rhombohedral Hf3MoN6WZr (R3) by PBEsol -> average volume per atom 11.1 Å³/atom
trigonal Cu2InO4Sc (P-3m1), biaxially strained by -0.75% in the (11-20) plane by PET-OMat-S (machine-learned potential) -> average volume per atom 13.5 Å³/atom
Sn2SSe (Amm2) by LDA -> average volume per atom 24.2 Å³/atom
tetragonal Al2O6SrZr (P4/mmm) by r2SCAN -> average volume per atom 10.0 Å³/atom
alpha-AlCl4Cu by PET-OMat-S (machine-learned potential) -> average volume per atom 26.3 Å³/atom; vs experiment: AlCl4Cu (Pna21): volume = 25.06 Å³/atom (293 K, diffraction)
CsCl-type RuTi, at 6 GPa by r2SCAN -> average volume per atom 14.1 Å³/atom; vs experiment: RuTi (Pm-3m) at ambient pressure: volume = 14.42 Å³/atom (diffraction)
trigonal CTaW (P3m1) by PET-OMAD-S (machine-learned potential) -> average volume per atom 12.9 Å³/atom
orthorhombic BaO6SrTi2 (Amm2), uniaxial [010] strain of -1.5% by PET-OMAD-S (machine-learned potential) -> average volume per atom 12.2 Å³/atom
trigonal ordered Hg0.5Zn0.5Se (P3m1), biaxially strained by -0.8% in the (10-10) plane by PBEsol -> average volume per atom 25.4 Å³/atom
Ru2Pt (C2/m) by MACE-MPA-0 (machine-learned potential) -> average volume per atom 14.4 Å³/atom
monoclinic Bi2FeO6Ru (C2/m), at 1.5 GPa by PBEsol -> average volume per atom 12.0 Å³/atom
B1 INa by PW91 -> average volume per atom 34.8 Å³/atom; vs experiment: volume = 33.90 Å³/atom (diffraction)
cubic perovskite F3KNi (Pm-3m), biaxially strained by +1.5% in the (001) plane by PBEsol+U (remark: not the ground state) -> average volume per atom 13.1 Å³/atom
Sn2Ge2SSe3 (Pm), -1% biaxial strain in the (001) plane by rev-vdW-DF2 -> average volume per atom 24.6 Å³/atom
tetragonal O6PtSSr2 (I4/m) by PBE -> average volume per atom 12.3 Å³/atom
tetragonal BiNb (I4_1md), biaxially strained by -0.8% in the (001) plane by PW91 -> average volume per atom 23.1 Å³/atom
B1 AlN by LDA -> average volume per atom 8.1 Å³/atom; vs experiment: AlN (P63mc): volume = 10.43 Å³/atom (diffraction)
rhombohedral ordered CdSe0.5Te0.5 (R3m), biaxially strained by +2.4% in the (0001) plane by PET-OMat-S+D3(BJ) (machine-learned potential) -> average volume per atom 32.5 Å³/atom
hexagonal AlInO3 (P6_3/mmc) by revPBE+D3(BJ) -> average volume per atom 11.0 Å³/atom
cubic HgPd2Sc (Fm-3m) by LDA -> average volume per atom 16.5 Å³/atom
tetragonal ordered In0.5Al0.5P (P-4m2) by PBE -> average volume per atom 23.7 Å³/atom
rock-salt PbSe (Fm-3m), uniaxial [110] strain of -0.8% by PBEsol -> average volume per atom 28.3 Å³/atom; vs experiment: unstrained PbSe (Fm-3m): volume = 28.67 Å³/atom (298 K, diffraction)
orthorhombic AlAs3In2 (C222_1) by PET-OMAD-S+D3(BJ) (machine-learned potential) -> average volume per atom 25.5 Å³/atom
tetragonal ordered Mg0.2Hg0.8Te (I-4m2) by PBEsol -> average volume per atom 34.4 Å³/atom